Simulation summary

- Cd2SnO4 [C2/m, no. 12]: GGA-PBEsol atomic volume 13.4 A^3/atom [experimental value: Cd2SnO4 (Pbam): volume 12.51 Å³/atom (diffraction)]
- In3Ga2As3PSb [Cm, no. 8]: GGA-PBEsol atomic volume 26.6 A^3/atom